hybrid DFT (HSE06) gives UBi₂O₆ [P3̄m1] a theoretical smallest direct gap of 2.982 eV.
HSE06@PBE predicts that Cs₃AgGe₄ [Pmmn] has a theoretical smallest direct gap of 1.751 eV.
HSE06@PBE predicts that W4S3Se5 [Pm] (+0.8% biaxial strain in the (001) plane) has a theoretical smallest direct gap of 1.779 eV.
DD-RSH-CAM predicts that C₁₆H₁₆N₂Se₄ [P1̄] has a theoretical smallest direct gap of 3.257 eV.
evGW0@r²SCAN predicts that Rb2CsNbO4 [I-42m] (+3% shear strain between [001] and [100]) has a theoretical smallest direct gap of 5.466 eV.
rev-vdW-DF2 gives OsGe [P213] a theoretical smallest direct gap of 0.353 eV.
As measured, unstrained Mg2Ge (fluorite, Fm-3m) has a smallest direct gap of 1.6 eV (Γ15 to Γ1 transition, from optical spectra). SCAN predicts that antifluorite magnesium germanide (biaxially strained by -1% in the (111) plane) has a theoretical smallest direct gap of 1.597 eV.
SCAN predicts that BaSrCa₂Sb₂O [I4mm] has a theoretical smallest direct gap of 0.958 eV.
hybrid DFT (HSE06) predicts that PbZn₇O₈ [P3m1] (biaxially strained by +3% in the (0001) plane) has a theoretical smallest direct gap of 3.211 eV.
HSE06+D3 gives C₄Cl₄S₃ [P1̄] (pressure: 2 GPa) a theoretical smallest direct gap of 3.147 eV and a hole mass (harmonic mean over directions) of 3.432 m_e.
HSE06+D3(BJ) gives C₁₆H₂₂N₂O₄S [P1] a theoretical smallest direct gap of 2.634 eV and a hole mass (harmonic mean over directions) of 2.029 m_e.
DD-PBE0 gives germanium disulfide [P3₁21] a theoretical smallest direct gap of 3.009 eV.
DFT (r2SCAN) gives a two-dimensional structure of Sb₄SSeTe₄ (uniaxially strained by +2% along a shortest lattice vector) a theoretical smallest direct gap of 0.926 eV.
GW (G₀W₀@PBEsol) predicts that Ba₂La₂O₅ [P2₁/c] (under biaxial strain of +1.5% in the (001) plane, other dimensions fixed) has a theoretical smallest direct gap of 5.380 eV.
TPSSh gives NaInSbH [P63mc] a theoretical smallest direct gap of 1.408 eV.
r²SCAN+rVV10 predicts that ZnSnSSe [P6₃mc] (biaxially strained by -0.5% in the (0001) plane) has a theoretical smallest direct gap of 1.194 eV.
HSE06+D3(BJ) predicts that Ta₄SeS₁₁ [Pm] (biaxially strained by -1% in the (010) plane) has a theoretical smallest direct gap of 0.744 eV.
hybrid DFT (HSE06) gives NaAlSe₂ [I4̄2d] (under uniaxial strain of -0.8% in the [110] direction) a theoretical smallest direct gap of 3.712 eV, a hole mass (harmonic mean over directions) of 0.620 m_e, an energy relative to the unstrained cell of 0.104 meV/atom and a uniaxial stress, positive in tension of -0.155 GPa.
In the lab, GeO2 (rutile, P42/mnm) shows a band gap of 4.68 eV (10 K, optical absorption). optB88-vdW predicts that GeO2 [I41/amd] has a theoretical smallest direct gap of 2.316 eV.
mBJ gives Ca₈Te₃SeH₈ [C2/m] a theoretical smallest direct gap of 2.083 eV.
HSE06+D3 predicts that CClN [Pmmn] has a theoretical smallest direct gap of 7.436 eV.
HSE06@PBE gives Cd5SnS5Se [Cm] a theoretical smallest direct gap of 2.459 eV.
hybrid DFT (HSE06) gives calcium stannate [I4/mcm] a theoretical smallest direct gap of 4.058 eV.
hybrid DFT (HSE06) gives CaSn₂Te₃ [Immm] a theoretical smallest direct gap of 1.031 eV and a hole mass (harmonic mean over directions) of 0.138 m_e.
GW (G₀W₀@HSE06) gives Cd₂Mg₃Se₅ [I4̄m2] a theoretical smallest direct gap of 3.011 eV.
HSE06+D3(BJ) predicts that C₁₀H₂₄As₂O₄ [C2/m] has a theoretical smallest direct gap of 4.885 eV.
CAM-B3LYP gives C₈H₇NO₂ [P2₁] (pressure: 1 GPa) a theoretical smallest direct gap of 6.435 eV.
DFT (r2SCAN) predicts that InGa₃Sb₂As₂ [R3m] (pressure: 8 GPa) (remark: doubtful: the gap is so narrow that the bands may be crossed or inverted) has a theoretical smallest direct gap of 0.120 eV.
hybrid DFT (HSE06) predicts that Sn₉Ge₃Si₈ [C2] (under uniaxial strain of -1% in the [001] direction) has a theoretical smallest direct gap of 0.437 eV.
HSE06+D3 predicts that C₃H₅AuClN [P2₁/m] (pressure: 8 GPa) has a theoretical smallest direct gap of 4.008 eV and a hole mass (harmonic mean over directions) of 1.545 m_e.
AM05 gives RbClF₆ [R3̄m] a theoretical smallest direct gap of 3.503 eV.
DFT (PBEsol) predicts that Zn₃HgS₃Se [Amm2] has a theoretical smallest direct gap of 0.931 eV.